Computed values

Within r²SCAN+rVV10, a neutral missing aluminum atom (v_Al) (site 1 of 2) in YInAl2N4 (#82) (40 atoms/cell) is found to have a net spin moment of the cell of 3 μB and a largest spin moment on one atom of 0.521 μB.
Within MACE-MPA-0 (machine-learned potential), a (110)-oriented surface of Hg2CuTi-type Mn2CoGe (8.0 Å thin film) is found to have a surface energy of 1.68 J/m2.
A neutral Zn vacancy (9-fold site) in Ni2Zn3Sn2 (P63/mmc) (42-atom cell, from the pure elements) was studied in r²SCAN+rVV10 (remark: doubtful: it includes the strain energy of another functional's geometry), where its formation energy equals 1.23 eV.
Within DFT-PBEsol, TiRe3Pd10Cu2 (Pmmm) is found to have a density of 13.14 g/cm³, a mean distance to the nearest neighbour of 2.706 Å, a lattice constant a of 5.445 Å, a lattice constant b of 5.471 Å, a lattice constant c of 7.626 Å and a mean distance from Ti to its 12 nearest neighbours of 2.710 Å.
Molybdenum at the scandium position (Mo_Sc) in 2H-ScCuO2 (#194) (1 out of 8) was studied in DFT-HSE06, where its calculated widest gap near the Fermi level equals 2.736 eV, its calculated gap between filled and empty levels equals 2.736 eV, its net spin moment of the cell equals 3 μB and its largest spin moment on one atom equals 1.977 μB. Measurements on undoped ScCuO2 (phase not stated) find an optical gap of 3.3 eV.
In substituting for Mg in MgMoRh2 (P4/mmm) (1 in 8) was studied in r²SCAN+SOC, where its density of states within about 0.4 eV of the Fermi level equals 0.607 states/eV per atom.
Within r²SCAN+SOC, tellurium at the selenium position (Te_Se) (site 1 of 4) in Sn3GeSe4 (#6) (1 out of 16) (remark: doubtful: it includes the strain energy of another functional's geometry) is found to have a substitution energy of 0.38 eV.
Within DFT-HSE06, SnAsTe3 (#160) is found to have a calculated band gap of 0.00 eV.
Within HSEsol, Ca5Zn4Ge (#123) is found to have a density of states within about 0.2 eV of the Fermi level of 0.522 states/eV per atom.
Ba2PdPH (P21/m) was studied in DFT-HSE06, where its lattice constant a equals 6.915 Å, its lattice constant b equals 4.460 Å, its lattice constant c equals 8.719 Å, its density equals 5.365 g/cm³, its mean distance to the nearest neighbour equals 2.387 Å and its β of the conventional cell equals 108.1 °.
A (001)-oriented surface of Mo4AlS8 (#119) (14.5 Å thin film) was studied in DFT-PBEsol, where its density of states within about 0.2 eV of the Fermi level equals 0.570 states/eV per atom, its spin polarisation near the Fermi level equals -0.88 % and its largest spin moment on one atom equals 0.022 μB.
Within PBE0, tin at the bismuth position (Sn_Bi) in Bi2MoO6 (#136) (doped with 25% tin) (remark: doubtful) is found to have a calculated widest gap near the Fermi level of 1.505 eV and a calculated gap between filled and empty levels of 1.505 eV. Experiment gives undoped Bi2MoO6 (Pca21) a band gap of 2.68 eV (powder, UV-visible absorption edge).
A neutral missing selenium atom (v_Se) (site 1 of 2) in La4SSe5 (#71) (30 atoms/cell) was studied in DFT-r2SCAN (remark: doubtful: the moment doesn't fit the electron count, so bands are partly filled on this k-mesh), where its net spin moment of the cell equals 1.333 μB and its largest spin moment on one atom equals 0.083 μB.
A neutral missing selenium atom (v_Se) (site 6 of 7) in W3MoSSe7 (#6) (24 atoms/cell) was studied in r²SCAN+rVV10, where its mean outward shift of the defect site's first shell of neighbours equals -0.049 Å and its largest shift of a host atom equals 0.061 Å.
A (100) slab of PdCuGa (~8 Å thick, outermost Cu replaced by Ag) was studied in DFT-PBEsol, where its work function equals 4.48 eV.
A neutral missing calcium atom (v_Ca) in Ca2Ir3AuGe4 (#115) (40 atoms/cell) was studied in DFT (LDA), where its density of states within about 0.4 eV of the Fermi level equals 0.564 states/eV per atom.